DFT results

tetragonal F$_{6}$HK$_{3}$Zn$_{2}$ (space group No. 139) | DFT-r2SCAN | formation energy per atom -2.49 eV atom⁻¹
orthorhombic BaGeO$_{4}$Pb (space group No. 19) | DFT-HSE06 | theoretical E$_{g}$^dir 4.84 eV | theoretical band gap with SOC 4.46 eV | crystal density 6.47 g/cm³ | energy relative to the most stable decomposition products 11 meV/atom
CuMg2AlSe4 (space group I-42m) | DFT-HSE06 | formation energy of the most stable exchange antisite pair 0.29 eV
trigonal Mg$_{17}$S$_{18}$Se$_{18}$SrZn$_{18}$ (space group No. 156) | r2SCANh | magnetic moment 0.00 μB/atom
cubic BeSe$_{4}$Zn$_{3}$ (space group No. 215) | DFT-HSE06 | theoretical E$_{g}$^dir 2.99 eV
monoclinic Ba$_{3}$O$_{13}$V$_{4}$ (space group No. 15) | DFT-r2SCAN | volume 16.9 Å3/atom; vs observed: volume 16.68 Å³/atom (diffraction)
tetragonal AgAlSe$_{4}$Zn$_{2}$ (space group No. 82) | r2SCAN+rVV10 | volume 23.3 Å3/atom
rhombohedral CoNi$_{5}$Y$_{2}$ (space group No. 160), (10-14) surface | DFT-r2SCAN | surface energy 1.73 J/m2